1. orthorhombic YInO3, (010) in-plane biaxial strain of +1.6%, no out-of-plane cell relaxation: DD-r2SCANH computed band gap 5.1 eV [experiment: unstrained YInO3 (P63cm): band gap 3.8 eV (powder, diffuse reflectance edge)]